| Compound | Symmetry | Case | experiment | Theory | Remark | Result |
|---|---|---|---|---|---|---|
| Al2GaAs3 | No. 44 | - | - | DFT-PBEsol | - | volume 23 Å^3/atom |
| Sr2RuSnO6 | I4/m | +0.5% uniaxial strain along [001] | - | DFT-PBEsol | - | cell length a 5.571 angstrom; length of lattice vector c 8.147 angstrom; mass density 6.449 g/cc; average nearest-neighbour interatomic distance 2.108 angstrom; minimum first-shell coordination distance d_min of Sn 2.047 angstrom; distance from Sn to its farthest first-shell neighbor 2.083 angstrom |
| L12 MnZn3 | - | on the lattice of VZn3 | - | DFT-PBE | doubtful | incompressibility 88 GPa |
| YCoGa5 | No. 123 | +4.5% biaxial strain in the (001) plane | - | PBEsol+SOC | - | average DOS within approximately ±0.2 eV of the Fermi level 0.348 states/eV per atom |
| Ta2Nb3N5 | No. 187 | -2.25% biaxial strain in the (0001) plane | - | DFT-PBE | - | strain energy 27.21 meV atom⁻¹; half-trace of the in-plane stress tensor (compression negative) -18.41 GPa |
| Pd3Nb2Te8 | No. 55 | - | - | r2SCAN+rVV10 | doubtful: the gap is so narrow that the bands may be inverted | m_e* 0.40 m₀ |
| Y2LuScO6 | No. 156 | - | - | SevenNet-0 (machine-learned potential) | - | elastic stiffness c11 236.7 GPa; elastic stiffness c12 168.2 GPa; elastic stiffness c13 108.4 GPa; elastic stiffness c33 176.2 GPa; elastic stiffness c44 69.20 GPa |
| ZrTiO4 | No. 4 | +3% uniaxial strain along [010] | unstrained ZrTiO4 (alloy, Pbcn): band gap 3.65 eV (diffuse reflectance at room temperature) | DFT-PBE | - | calculated electronic band gap 2.5 eV |